Simulation summary

double perovskite cesium sodium indium chloride, biaxially strained by +1.6% in the (001) plane by DFT (PBE) (remark: doubtful) → hole mass (harmonic mean over directions) 1.706 m_e
lead zirconate titanate 50/50 (space group Cm) by vdW-DF2 (remark: doubtful) → hole mass (harmonic mean over directions) 1.843 m_e
Na2LiS3 (space group Amm2), biaxially strained by -1% in the (001) plane by r2SCAN meta-GGA → hole mass (harmonic mean over directions) 0.880 m_e
Ag2TaNbO6 (space group R3), biaxially strained by +0.8% in the (11-20) plane by DFT (PBEsol) (remark: doubtful) → hole mass (harmonic mean over directions) 1.696 m_e
Al3As2Sb (space group P3m1) by DFT (PBE) → hole mass (harmonic mean over directions) 0.234 m_e
TiSnSi2O8 (space group P-4m2) by SCAN (remark: doubtful) → hole mass (harmonic mean over directions) 2.056 m_e
ScGaAl2N4 (space group Pm), (010) biaxial strain, ε∥ = +4.5%, ε⊥ = 0 by DFT (PBEsol) (remark: doubtful) → hole mass (harmonic mean over directions) 1.370 m_e
Ru2GeSi (space group P21) by r2SCAN+rVV10 (remark: doubtful: the gap is so narrow that the bands may be inverted) → hole mass (harmonic mean over directions) 1.208 m_e
Bi2S3, sheet, -1% biaxial strain in its plane by WC → hole mass (harmonic mean over directions) 0.890 m_e
In2GaN3 (space group Cm), -0.5% biaxial strain in the (010) plane by DFT (PBEsol) (remark: doubtful: the gap is so narrow that the bands may be inverted) → hole mass (harmonic mean over directions) 0.090 m_e
GeSiO4 (space group P21), under an applied pressure of 4 GPa by DFT-LDA (remark: doubtful) → hole mass (harmonic mean over directions) 3.000 m_e
InGaN2 (space group P3m1) by revPBE → hole mass (harmonic mean over directions) 0.183 m_e
In8TeSeS6 (space group Cm), -1% biaxial strain in the (010) plane by DFT (PBE) → hole mass (harmonic mean over directions) 0.810 m_e
wurtzite carborundum, uniaxially strained by -1.5% along [0001], zero transverse strain by r2SCAN meta-GGA → hole mass (harmonic mean over directions) 0.601 m_e, energy relative to the unstrained cell 4.329 meV/atom, uniaxial stress, positive in tension -8.926 GPa; vs experiment: SiC (6H, P63mc): hole mass = 1 m_e (p-type, Hall measurements)
cubic perovskite PbSnO3 (space group Pm-3m) by r2SCAN+rVV10 (remark: doubtful) → hole mass (harmonic mean over directions) 1.415 m_e
InGa2N3 (space group Cm), +2% biaxial strain in the (100) plane by GLLB-SC → hole mass (harmonic mean over directions) 0.290 m_e
Na2LaYO4 (space group C2/m), -1% strain applied along the [100] axis by DFT (PBE) → hole mass (harmonic mean over directions) 1.508 m_e, energy relative to the unstrained cell 0.472 meV/atom, uniaxial stress, positive in tension -0.901 GPa
B2Te5 (space group I4/m) by DFT (PBEsol) → hole mass (harmonic mean over directions) 0.294 m_e
Rb2TeCl3Br3 (space group R3m) by DFT (PBEsol) → hole mass (harmonic mean over directions) 1.621 m_e
BaPbSn2O6 (space group Cm) by r2SCAN meta-GGA (remark: doubtful) → hole mass (harmonic mean over directions) 1.414 m_e
K2S3 (space group Cmc21) by DFT (PBEsol) → hole mass (harmonic mean over directions) 2.148 m_e
lithium metatitanate (space group C2/c) by DFT (PBE) (remark: doubtful) → hole mass (harmonic mean over directions) 1.132 m_e
YScAlN3 (space group Imm2), +3.6% biaxial strain in the (001) plane by DFT (PBEsol) → hole mass (harmonic mean over directions) 0.438 m_e, energy relative to the unstrained cell 37.40 meV/atom, mean in-plane stress, positive in tension 13.98 GPa
4H-ZnS (space group P63mc) by PBE+D4 → hole mass (harmonic mean over directions) 0.409 m_e; vs experiment: ZnS (phase not stated): hole mass = 0.58 m_e
YGa3O6 (space group R3), biaxially strained by -2% in the (0001) plane by DFT (PBE) (remark: doubtful) → hole mass (harmonic mean over directions) 2.741 m_e
Zn2SeTe (space group P3m1) by WC → hole mass (harmonic mean over directions) 0.161 m_e
BiAlO3 (space group R3m), +1.5% biaxial strain in the (0001) plane by DFT (PBEsol) → hole mass (harmonic mean over directions) 1.392 m_e, energy relative to the unstrained cell 5.411 meV/atom, mean in-plane stress, positive in tension 5.221 GPa
ScGe2SbS5 (space group P3m1) by rVV10 → hole mass (harmonic mean over directions) 1.306 m_e
Ti2SnSiO8 (space group Pmmm), under an applied pressure of 8 GPa by vdW-DF-C09 → hole mass (harmonic mean over directions) 1.783 m_e
tungsten(IV) sulfide (space group P63/mmc), biaxially strained by +2.4% in the (0001) plane by GFN1-xTB (tight binding) → hole mass (harmonic mean over directions) 0.576 m_e, energy relative to the unstrained cell 13.95 meV/atom, mean in-plane stress, positive in tension 5.250 GPa; vs experiment: WS2 (single layer, P63/mmc): hole mass = 0.4 m_e (monolayer, film, 110 K, ARPES)
GeTiO4 (space group P63mc) by r2SCAN meta-GGA (remark: doubtful) → hole mass (harmonic mean over directions) 2.593 m_e
cubic CaTiO3 (space group Pm-3m) by r2SCAN meta-GGA (remark: doubtful) → hole mass (harmonic mean over directions) 1.173 m_e